Calculated properties

At the r2SCAN level, Cu2Ir (P-62m) shows a density of 13.67 g/cm³, a mean distance to the nearest neighbour of 2.505 Å, a lattice constant a of 7.324 Å, a lattice constant c of 2.505 Å and a mean distance from the Ir site to its 11 nearest neighbours of 2.592 Å.
At the r2SCAN+D3(BJ) level, At3Y (Cmcm) shows a density of 7.457 g/cm³, a mean distance to the nearest neighbour of 3.190 Å, a lattice constant a of 4.226 Å, a lattice constant b of 14.52 Å, a lattice constant c of 10.44 Å and a mean distance from the Y site to its 8 nearest neighbours of 3.318 Å.
According to HSE06, CdZn2S3 (Cc) has a density of 4.339 g/cm³, a mean distance to the nearest neighbour of 2.378 Å, a lattice constant a of 6.821 Å, a lattice constant b of 11.85 Å, a lattice constant c of 6.802 Å and a β of the conventional cell of 109.2 °.
According to r2SCAN, PbCl2-type CdF2 has a density of 6.951 g/cm³, a mean distance to the nearest neighbour of 2.273 Å, a lattice constant b of 3.557 Å, a lattice constant c of 6.929 Å and a mean distance from Cd to its 7 nearest neighbours of 2.317 Å. As measured, CdF2 (Fm-3m) has a density of 6.39 g/cm³.
According to r2SCAN, HfMoRuTa (P4mm) has a density of 13.74 g/cm³, a mean distance to the nearest neighbour of 2.775 Å, a lattice constant a of 3.213 Å, a lattice constant c of 6.512 Å and a mean distance from the Hf site to its 8 nearest neighbours of 2.828 Å.
At the r2SCAN level, Sc2S (P63/mmc) shows a density of 3.217 g/cm³, a mean distance to the nearest neighbour of 2.626 Å, a lattice constant a of 3.491 Å, a lattice constant c of 11.93 Å and a mean distance from the S site to its 6 nearest neighbours of 2.626 Å.
At the r2SCAN level, Sc3Au2Sn3 (P-62m) shows a density of 8.611 g/cm³, a mean distance to the nearest neighbour of 2.903 Å, a lattice constant a of 7.626 Å, a lattice constant c of 3.388 Å and a mean distance from the Au site to its 11 nearest neighbours of 2.999 Å.
At the r2SCAN level, GePd2Si (Pmc21) shows a density of 8.422 g/cm³, a mean distance to the nearest neighbour of 2.456 Å, a lattice constant a of 3.532 Å, a lattice constant b of 6.201 Å, a lattice constant c of 5.646 Å and a mean distance from the Pd site to its 10 nearest neighbours of 2.702 Å.
At the r2SCAN level, Au2V5Zr (P-4m2) shows a density of 10.00 g/cm³, a mean distance to the nearest neighbour of 2.531 Å, a lattice constant a of 4.939 Å, a lattice constant c of 5.035 Å, a mean distance from V to its 14 nearest neighbours of 2.887 Å and a mean distance from Zr to its 14 nearest neighbours of 2.914 Å.
According to r2SCAN, BiIn2P (I-42d) has a density of 6.203 g/cm³, a mean distance to the nearest neighbour of 2.664 Å, a lattice constant a of 6.343 Å, a lattice constant c of 12.50 Å and a mean distance from the P site to its 4 nearest neighbours of 2.586 Å.
According to r2SCAN, Hf2N4RuTi (P2/m) has a density of 10.90 g/cm³, a mean distance to the nearest neighbour of 2.179 Å, a lattice constant a of 5.202 Å, a lattice constant b of 3.198 Å, a lattice constant c of 5.487 Å and a β of the conventional cell of 110.3 °.
According to r2SCAN, AgHgSr2 (Amm2) has a density of 6.173 g/cm³, a mean distance to the nearest neighbour of 3.196 Å, a lattice constant a of 4.917 Å, a lattice constant b of 4.385 Å, a lattice constant c of 12.07 Å and a mean distance from the Hg site to its 2 nearest neighbours of 3.016 Å.
According to r2SCAN, AsMg2PSr (P3m1) (superlattice period 1 + 1) has a density of 3.340 g/cm³, a mean distance to the nearest neighbour of 2.736 Å, a lattice constant a of 4.352 Å, a lattice constant c of 7.337 Å, a mean distance from As to its 4 nearest neighbours of 2.662 Å and a mean distance from P to its 4 nearest neighbours of 2.622 Å.
At the HSE06 level, AlC3Ge2NSn (Pm) shows a density of 5.627 g/cm³, a mean distance to the nearest neighbour of 1.975 Å, a lattice constant a of 5.361 Å, a lattice constant b of 3.277 Å, a lattice constant c of 5.728 Å and a β of the conventional cell of 90.08 °.
According to r2SCAN, BeZn4SeTe4 (R3m) has a density of 5.447 g/cm³, a mean distance to the nearest neighbour of 2.529 Å, a lattice constant a of 4.201 Å, a lattice constant c of 51.45 Å and a mean distance from the Be site to its 4 nearest neighbours of 2.514 Å.
According to r2SCAN, CoCuPt8 (Cmmm) has a density of 19.14 g/cm³, a mean distance to the nearest neighbour of 2.682 Å, a lattice constant a of 3.896 Å, a lattice constant b of 19.23 Å, a lattice constant c of 3.897 Å and a mean distance from Co to its 12 nearest neighbours of 2.675 Å.
At the r2SCAN level, Ge2HfV (Imm2) shows a density of 8.742 g/cm³, a mean distance to the nearest neighbour of 2.581 Å, a lattice constant a of 3.106 Å, a lattice constant b of 3.651 Å, a lattice constant c of 12.55 Å and a mean distance from the V site to its 6 nearest neighbours of 2.548 Å.
According to r2SCAN, AgCu2Bi (Pmmn) has a density of 10.28 g/cm³, a mean distance to the nearest neighbour of 2.638 Å, a lattice constant a of 4.222 Å, a lattice constant b of 5.945 Å, a lattice constant c of 5.717 Å and a mean distance from the Ag site to its 6 nearest neighbours of 2.681 Å.
According to r2SCAN, Si (Ia-3) ((110) plane strained biaxially by +0.5%) has a density of 2.526 g/cm³, a mean distance to the nearest neighbour of 2.319 Å, a shortest distance from Si to its first shell of neighbours of 2.319 Å, a longest distance from Si to its first shell of neighbours of 2.402 Å and a strain normal to the (110) plane of -0.232 %. In experiments on Si (Si-III (gamma), cubic, Ia-3), the density is 2.559 g/cm³ (metastable, after pressure release).
According to r2SCAN, GeIrTa (P-6m2) has a density of 16.09 g/cm³, a mean distance to the nearest neighbour of 2.612 Å, a lattice constant a of 4.308 Å, a lattice constant c of 2.862 Å and a mean distance from the Ta site to its 14 nearest neighbours of 2.868 Å.
According to PBEsol, GeReSr (P4/nmm) has a density of 7.948 g/cm³, a mean distance to the nearest neighbour of 2.734 Å, a lattice constant a of 3.911 Å and a mean distance from the Re site to its 4 nearest neighbours of 2.559 Å.
According to PBEsol, CeCuGe (P63/mmc) has a density of 7.789 g/cm³, a mean distance to the nearest neighbour of 2.649 Å, a lattice constant a of 4.200 Å, a lattice constant c of 7.712 Å and a mean distance from the Cu site to its 3 nearest neighbours of 2.425 Å. In the lab, it shows a = 4.299, c = 7.952 Å (polycrystal, powder X-ray diffraction).
At the HSE06 level, Al4CdO8Zn (R3m) shows a density of 4.881 g/cm³, a mean distance to the nearest neighbour of 1.880 Å, a lattice constant a of 5.790 Å, a lattice constant c of 14.54 Å and a mean distance from Al to its 4 nearest neighbours of 1.886 Å.
At the r2SCAN level, HgO6Pd3 (Cmmm) shows a density of 8.757 g/cm³, a mean distance to the nearest neighbour of 2.026 Å, a lattice constant a of 7.277 Å, a lattice constant b of 10.33 Å, a lattice constant c of 3.108 Å and a mean distance from the Hg site to its 8 nearest neighbours of 2.446 Å.